Computed values

Ag2GeS3 (Cmc21, No. 36), with r2SCAN cell and atomic positions
functional: CAM-B3LYP
theoretical least direct gap: 4.41 eV
observed: smallest direct gap = 2.13 eV (powder, UV-vis diffuse reflectance)

HgCl (I4/mmm)
functional: B3LYP
volume: 34 Å³ per atom
observed: volume = 27.35 Å³/atom (diffraction)